crystal & symmetry & case & method & remark & result & expt. \\
\hline
SiH$_{4}$ & C2/c & at 6 GPa & HSE06+D3 & doubtful: two programs disagree under rev-vdW-DF2 & cell parameter along the b axis 3.754 Å; c-axis lattice parameter 6.993 Å; volume strain ε$_{V}$ -38.32 % & - \\
Ag$_{2}$HfS$_{2}$Se & C2/m & - & DFT (PBEsol) & - & harmonic mean of the directional hole effective masses 0.552 mₑ & - \\
PtAgCuAl & Pmmm & - & WC & - & density of electronic states g(E) within roughly 0.2 eV on either side of the Fermi level 0.377 states/eV per atom; average electron speed at the Fermi level 6.976 10⁵ m/s & - \\
SrAuBi & P4/nmm & - & TM & doubtful: it includes the strain energy of another functional's geometry & energy per atom referenced to the P$\bar{6}$m2 structure 20.61 meV per atom & - \\
Ba$_{2}$Mg$_{4}$Ni$_{2}$ZnCd & P4mm & - & HSE06 hybrid DFT & - & computed bandgap 0.00 eV & - \\
HfSi$_{5}$N$_{8}$ & I$\bar{4}$ & (001) in-plane biaxial strain of +3% & evGW0@r2SCAN & - & computed bandgap 4.84 eV & - \\
GaB3NP3 & Pm & - & revTPSS & - & computed bandgap 0.00 eV & - \\
Hf$_{5}$Se$_{4}$ & I4/m & - & r2SCAN meta-GGA & - & density of electronic states g(E) within roughly 0.2 eV on either side of the Fermi level 0.423 states/eV per atom & - \\
Sc$_{2}$MnFeIr$_{2}$Al$_{2}$ & P$\bar{4}$m2 & - & DFT (PBEsol) & - & K$_{0}$ 157 GPa & - \\
Fe$_{4}$Cd$_{3}$Ge & P4/mmm & - & PBEsol+SOC & - & net magnetization 0.91 μB/atom & - \\
Cs$_{2}$NaAlI$_{6}$ & P$\bar{3}$m1 & - & r2SCAN meta-GGA & - & harmonic mean of the directional hole effective masses 1.125 mₑ & - \\
ZrHfCu & I4mm & - & PET-OMat-S (machine-learned potential) & - & volume per atom 19.1 Å³/atom & - \\
Cu$_{2}$Se$_{3}$ & Cmcm & (010) in-plane biaxial strain of +2.4% & r2SCAN+rVV10 & - & maximum distance from Cu to its first-shell neighbors 2.704 Å; ε$_{⊥}$ (normal to the (010) plane) -2.779 % & - \\
AgHS & Pmc2$_{1}$ & - & DFT (PBEsol) & doubtful & average electronic part of the relative permittivity 6.789; n$_{avg}$ (long-wavelength limit, mean over directions) 2.606 & - \\
FeGa & Pm$\bar{3}$m & - & SevenNet-0 (machine-learned potential) & - & polycrystalline shear modulus in the Voigt-Reuss-Hill approximation 37.96 GPa; Hill-averaged Young's modulus 102.4 GPa; maximum phonon frequency at Γ (simulation cell) 218.1 cm⁻¹; ν$_{H}$ 0.349 & - \\
Sr$_{2}$SbI & R$\bar{3}$m & - & mBJ & - & computed bandgap 1.82 eV & - \\
V3WSi2C6 & P3m1 & P3m1 order with 8% unlike pairs & rMS-RPBEl & - & net magnetization 0.02 μB/atom & - \\
HfV2C2 & C2/m & Immm order & r2SCAN meta-GGA & - & computed bandgap 0.00 eV & - \\
C4H10N2O2 & Pnma & +1.6% biaxial strain in the (100) plane & rVV10 & - & harmonic mean of the directional hole effective masses 3.248 mₑ; strain energy 0.743 meV per atom; average of the two in-plane principal stresses (tension taken as positive) 0.792 GPa & - \\
Pd$_{3}$Cu$_{7}$ & C2/m & - & r2SCAN meta-GGA & - & E$_{f}$ -0.11 eV per atom & - \\
Y2Al3 & Cmcm & on the lattice of Y2Ga3 & r2SCAN meta-GGA & - & θ$_{D}$ from elastic constants 412.2 K & - \\
La$_{3}$InTe$_{6}$ & R3m & - & r2SCAN-L & - & computed bandgap 0.67 eV & - \\
alpha-GeSe & - & -0.75% uniaxial deformation along [010] & DD-RSH-CAM & - & computed smallest valence-to-conduction band gap at the same k-point 1.253 eV & unstrained GeSe (Pnma): smallest direct gap = 1.15 eV (single crystal, room-temperature absorption) \\
MgNiGaO$_{4}$ & Imma & - & BEEF-vdW & - & net magnetization 0.14 μB/atom & - \\
Si$_{3}$NbHf$_{2}$N$_{6}$ & P3m1 & - & HSE06 hybrid DFT & - & computed bandgap 0.00 eV & - \\
RuCu$_{8}$ & I4/mmm & - & OFR2 & doubtful: it includes the strain energy of another functional's geometry & E$_{f}$ 0.14 eV per atom & - \\
Pd$_{3}$Ga$_{7}$ & Im$\bar{3}$m & - & DFT (PBEsol) & - & E$_{f}$ -0.46 eV per atom & - \\
BaGe$_{7}$P$_{12}$ & R$\bar{3}$ & (0001) in-plane biaxial strain of +1% & r2SCAN meta-GGA & - & unit-cell parameter a 12.85 Å; c-axis lattice parameter 9.294 Å; mass density 3.816 g cm⁻³; average nearest-neighbor distance 2.312 Å; min. Ge–1NN distance 2.308 Å; maximum distance from Ge to its first-shell neighbors 2.571 Å & unstrained BaGe7P12 (R-3): a = 12.631 Å (powder X-ray diffraction) \\
Zn$_{4}$HgS$_{2}$Te$_{3}$ & Cm & - & LAK & - & harmonic mean of the directional hole effective masses 0.429 mₑ & - \\
ScOs$_{2}$Ge$_{2}$ & I4/mmm & - & DFT-LDA & - & E$_{f}$ -0.25 eV per atom & - \\
Ruddlesden-Popper Sr2TiO4 & I4/mmm & +1.5% shear strain between [110] and [001] & r2SCAN meta-GGA & - & strain energy 0.700 meV per atom; shear stress σ$_{s}$ 1.090 GPa & - \\
SrCa$_{2}$In$_{4}$O$_{9}$ & R32 & - & r2SCAN meta-GGA & - & m$_{e}$* 0.32 mₑ & - \\